Simulation summary

Crystal, Space group, System, Theory, Result, experiment
AuBa2LaO6, R-3, element: Au, "r2SCAN, harmonic", "lowest optical phonon frequency ω_opt(Γ) in r2SCAN (< 0 if imaginary) 33 cm-1; frequency of the top phonon branch at Γ at the r2SCAN level, ignoring LO-TO splitting 687 cm-1; lowest r2SCAN phonon frequency at zone-boundary points q = G/2 (negative if imaginary) 54 cm-1; r2SCAN imaginary soft-mode frequency (most negative value, 0 if none) 0 cm-1; highest phonon frequency calculated with r2SCAN 720 cm-1; phonon DOS centroid (r2SCAN) 276 cm-1", -
F13NO2W2(1-45), P-1, -, r2SCAN+rVV10, surface energy γ 0.11 J m-2, -
LuBiCl6, R3, -, PBEsol, heat of formation -1.67 eV per atom, -
AlIrSi6, R-3, "gap: HSE06, wavelength: 633, thickness: 500", r2SCAN, calculated Kane energy at the minimum direct band gap 0.70 eV, -
GeRh2, Fm-3m, -, r2SCAN, volume per atom 15.5 Å^3/atom, GeRh2 (Pnma): volume = 13.73 Å³/atom (diffraction)
CTi2Tl, R-3m, -, "the bands' velocities (r2SCAN, with PBEsol's spin-orbit correction)", ħω_p (r²SCAN) 3.77 eV, -
Be2ClF7, Cc, -, the Bethe-Salpeter equation for an X-ray absorption spectrum (on r2SCAN's bands), X-ray absorption cross section at the first maximum of the chlorine K edge from the Bethe–Salpeter equation 1.33 Mb, -
Cu3Te3Y, R-3, -, r2SCAN, heat of formation -0.61 eV per atom, -